Simulation summary

Compound & Space group & Case & expt. & Functional & Remark & Result \\
\hline
hexagonal GeSb4Te7 & P-3m1 & +2.25% shear strain between [11-20] and [0001] & - & HSE06@PBE & doubtful: the step to a band edge, which was taken from another method's bands, may not hold here & calculated minimum direct band gap 0.239 eV \\
cubic CaSnO$_{3}$ & - & - & - & GW (G₀W₀@PBE) & - & calculated minimum direct band gap 4.582 eV \\
Mg$_{7}$Hf & Fm-3m, #225 & - & - & MACE-MPA-0 (machine-learned potential) & - & polycrystalline longitudinal sound velocity 4.676 km/s; transverse sound velocity v$_{t}$ of the polycrystalline aggregate 2.521 km/s; Debye temperature from elastic constants 296.1 K \\
MgLa$_{2}$TiO$_{6}$ & P2$_{1}$/c, #14 & strained +2.25% in shear between [010] and [100] & - & DFT-PBE & - & calculated bandgap energy 3.30 eV \\
Mo$_{2}$F$_{5}$ & C2/c, #15 & at the lattice parameters of Cr$_{2}$F$_{5}$ & - & DFT-PBEsol & - & D(E) averaged from about 0.4 eV below to about 0.4 eV above E$_{F}$ 0.171 states/eV per atom; degree of spin polarisation around E$_{F}$ 8.37 % \\
ordered Ge$_{0.4}$Si$_{0.6}$ & Cm, #8 & 1 GPa & - & RPBE & - & calculated bandgap energy 0.59 eV \\
NiAs-type PtBi & P6$_{3}$/mmc, #194 & - & - & DFT (r2SCAN) & - & lowest Γ-point phonon frequency excluding acoustic modes (imaginary reported as negative) 67.77 cm-1 \\
GaBAs2 & P-4m2 & - & - & DFT-PBEsol & - & atomic volume 17.8 Å³/atom \\
K$_{3}$SbNb$_{2}$O$_{9}$ & P4/mmm, #123 & - & - & SevenNet-0 (machine-learned potential) & - & ΔE$_{f}$ -2.17 eV/atom \\
rutile TiO$_{2}$ & - & uniaxial [001] strain of +3% & unstrained TiO2 (rutile, P42/mnm): band gap 3.0 eV & hybrid DFT (HSE06) & - & calculated bandgap energy 3.34 eV \\
PbSiGe$_{2}$ & P-4m2, #115 & ε$_{biax}$ = -0.5% in the (001) plane & - & DFT-PBEsol & - & D(E) averaged from about 0.2 eV below to about 0.2 eV above E$_{F}$ 0.094 states/eV per atom; E$_{strain}$ 0.408 meV per atom; mean biaxial stress (tension positive) -0.468 GPa \\
ordered In$_{0.5}$Al$_{0.5}$P$_{0.5}$As$_{0.5}$ & Pmm2, #25 & - & - & GW (G₀W₀@PBEsol) & - & calculated minimum direct band gap 1.735 eV \\
Sn3SiO8 & R-3 & - & - & DFT-PBEsol & - & a-axis lattice constant 6.907 angstrom; length of lattice vector c 8.818 angstrom; mass per unit volume 7.003 g/cm3; avg. NN distance r$_{NN}$ 1.905 angstrom \\
BaPbSn2O6 & P4/mmm & +1.6% uniaxial strain along [110] & - & HSE06@PBE & - & calculated minimum direct band gap 3.398 eV \\
ordered ZrS$_{1.5}$Te$_{0.5}$ & P3m1, #156 & ε$_{biax}$ = -1.5% in the (0001) plane & - & PBE+D3(BJ) & - & a-axis lattice constant 3.540 angstrom; length of lattice vector c 12.61 angstrom; mass per unit volume 4.929 g/cm3; avg. NN distance r$_{NN}$ 2.615 angstrom; d$_{min}$(S–first shell) 2.508 angstrom; maximum distance from S to its first-shell neighbors 2.583 angstrom \\
LiTaF$_{6}$ & R-3, #148 & - & a = 5.32, c = 13.618 Å (299 K, synchrotron powder XRD) & DFT-PBE & - & mass per unit volume 3.997 g/cm3; avg. NN distance r$_{NN}$ 1.940 angstrom; a-axis lattice constant 5.618 angstrom; length of lattice vector c 13.77 angstrom; mean Ta-site bond distance (CN = 6) 1.925 angstrom \\
Ni$_{2}$InBi & P4mm, #99 & - & - & DFT-PBE & - & atomic volume 18.7 Å³/atom \\
ordered InTe$_{0.25}$Se$_{0.5}$S$_{0.25}$ & P3m1, #156 & - & - & MACE-MPA-0+D3(BJ) (machine-learned potential) & - & lowest Γ-point phonon frequency excluding acoustic modes (imaginary reported as negative) 15.53 cm-1 \\
NbW2TiSe8 & P3m1 & - & - & DFT-PBE & - & D(E) averaged from about 0.4 eV below to about 0.4 eV above E$_{F}$ 0.334 states/eV per atom \\
In$_{2}$B$_{5}$AlN$_{8}$ & P3m1, #156 & - & - & MACE-MPA-0 (machine-learned potential) & - & atomic volume 8.6 Å³/atom \\
WSTe & P-6m2 & +1.2% biaxial strain in the (0001) plane & - & PET-MAD-S 1.6+D3(BJ) (machine-learned potential) & - & atomic volume 21.6 Å³/atom \\
alpha-CaF$_{2}$ & - & - & smallest direct gap 11.7 eV (fluorite, single crystal, Γ15-Γ1 interband transition, above exciton peak, reflection spectra) & GW (G₀W₀@PBE) & - & calculated minimum direct band gap 10.98 eV \\
La$_{4}$S$_{5}$O & Cm, #8 & ε$_{biax}$ = -1.2% in the (001) plane & - & DFT-PBE & - & a-axis lattice constant 16.91 angstrom; cell length b 4.237 angstrom; length of lattice vector c 7.891 angstrom; mass per unit volume 4.757 g/cm3; avg. NN distance r$_{NN}$ 2.686 angstrom; d$_{min}$(S–first shell) 2.788 angstrom \\
Fe2Co3Pt3 & P-4m2 & +1.2% uniaxial strain along [001] & - & EAM (force field) & - & atomic volume 12.4 Å³/atom \\
TiMoS$_{2}$Se$_{2}$ & P3m1, #156 & uniaxial [1-100] strain of -1.5% & - & PBE+D3(BJ) & - & a-axis lattice constant 3.253 angstrom; length of lattice vector c 12.21 angstrom; mass per unit volume 5.377 g/cm3; avg. NN distance r$_{NN}$ 2.443 angstrom; d$_{min}$(S–first shell) 2.388 angstrom; maximum distance from S to its first-shell neighbors 2.417 angstrom \\
ordered GaP$_{0.25}$As$_{0.5}$Sb$_{0.25}$ & Pmm2, #25 & - & - & GFN1-xTB (tight binding) & - & lowest Γ-point phonon frequency excluding acoustic modes (imaginary reported as negative) 38.55 cm-1 \\
ordered Cs$_{0.5}$Rb$_{0.5}$GeBr$_{3}$ & Pm, #6 & - & - & DFT (LDA) & - & electron band mass 0.60 m₀ \\
KLaSiS$_{4}$ & P2$_{1}$/m, #11 & ε$_{biax}$ = +1.2% in the (001) plane & unstrained KLaSiS4 (monoclinic): density 3.127 g/cm³ (single crystal, from X-ray cell) & DFT (r2SCAN) & - & a-axis lattice constant 6.690 angstrom; cell length b 6.697 angstrom; length of lattice vector c 8.648 angstrom; mass per unit volume 2.998 g/cm3; avg. NN distance r$_{NN}$ 2.397 angstrom; d$_{min}$(Si–first shell) 2.101 angstrom \\
Lu$_{6}$AuCd & Pm-3, #200 & 6 GPa & - & DFT-PBEsol & - & D(E) averaged from about 0.2 eV below to about 0.2 eV above E$_{F}$ 1.185 states/eV per atom \\
BiSbTe3 & - & sheet & - & DFT-PBEsol & - & avg. NN distance r$_{NN}$ 3.039 angstrom; z$_{max}$ − z$_{min}$ of the atomic positions 7.427 angstrom; a-axis lattice constant 4.293 angstrom; mean Bi-site bond distance (CN = 6) 3.131 angstrom \\
NbMo & Pm-3m, #221 & - & - & DFT-PBEsol & - & atomic volume 16.3 Å³/atom \\
monoclinic AlNbO$_{4}$ & - & uniaxial [001] strain of -1% & - & DFT-PBE & - & electron band mass 1.28 m₀ \\